{"formula": "Sb₂AsS₂", "sg": "C2/m", "measured": "volume = 24.04 Å³/atom (diffraction)", "xc": "HSE06+D3(BJ)", "volume per atom [A^3/atom]": 22.5}
{"formula": "SnLaN₂I", "sg": "P2₁/m", "case": "at 2 GPa", "xc": "r²SCANh", "theoretical min. direct gap [eV]": 2.492}
{"formula": "intermetallic SrAuNiZn", "sg": "R3m", "xc": "PBEsol", "Debye temperature from elastic constants [K]": 187.9}
{"formula": "ordered In₀.₇₅Al₀.₂₅Sb₀.₅As₀.₅", "sg": "R3m", "case": "+2.4% biaxial strain in the (0001) plane", "xc": "optB86b-vdW", "near-Fermi-level density of states (DOS, window half-width ≈ 0.2 eV) [states/eV per atom]": 0.044}
{"formula": "TiHf₂SiO₈", "sg": "I4̄m2", "case": "at 6 GPa", "xc": "r2SCAN", "unit cell dimension a [Å]": 6.611, "cell length c [Å]": 6.135, "mass per unit volume [g/cm^3]": 6.947, "⟨d_NN⟩ [Å]": 1.766, "min. Ti–1NN distance [Å]": 1.776, "longest Ti–neighbour distance in the first coordination sphere [Å]": 1.776}
{"formula": "ordered HfSi₀.₇₅Ge₀.₂₅", "sg": "Pm", "xc": "PBEsol", "aggregate compressional wave velocity V_P [km s⁻¹]": 5.140, "speed of sound (shear waves, polycrystal) [km s⁻¹]": 2.986, "Debye temperature from elastic constants [K]": 384.0}
{"formula": "Ga4AlP2BiSb2", "sg": "Cm", "xc": "PBEsol", "volume per atom [A^3/atom]": 25.4}
{"formula": "vanadium hafnium tungsten carbide (VHfWC₃)", "sg": "P3̄m1", "xc": "HSE06", "theoretical band-gap energy [eV]": 0.00}
{"formula": "intermetallic SrAlPd₂Ga", "sg": "I4̄m2", "xc": "PET-OMAD-S (machine-learned potential)", "volume per atom [A^3/atom]": 19.7}
{"formula": "barium ruthenium rhodium silicide (Ba₂RuRhSi₂)", "sg": "P4̄m2", "xc": "PBEsol", "remark": "without LO-TO splitting", "highest Γ-point phonon frequency [1/cm]": 370}
{"formula": "molybdenum palladium germanide (MoPdGe)", "sg": "P6̄2m", "xc": "MS1", "remark": "doubtful: it includes the strain energy of another functional's geometry", "ΔE_f [eV per atom]": -0.19}
{"formula": "Lu₃O₄Br", "sg": "P4/mmm", "xc": "r2SCAN", "volume per atom [A^3/atom]": 16.2}
{"formula": "intermetallic Ta₃Ru", "sg": "P4/mmm", "xc": "r²SCAN+rVV10", "theoretical band-gap energy [eV]": 0.00}
{"formula": "geikielite (TiMgO₃)", "case": "-4.5% uniaxial strain along [0001]", "measured": "unstrained TiMgO3 (R-3): highest zone-centre phonon = 714 cm⁻¹ (powder, 293 K, Raman spectroscopy)", "xc": "r2SCAN", "remark": "without LO-TO splitting", "highest Γ-point phonon frequency [1/cm]": 724}
{"formula": "intermetallic Zr₂NbAg", "sg": "P4/mmm", "xc": "MACE-MPA-0 (machine-learned potential)", "wavenumber of the lowest-lying optical phonon at the Brillouin zone centre (negative if imaginary) [1/cm]": 98.87}
{"formula": "lead cadmium tin telluride (Pb₃CdSnTe₅)", "sg": "R3m", "xc": "r2SCAN", "m_e* [m₀]": 0.13}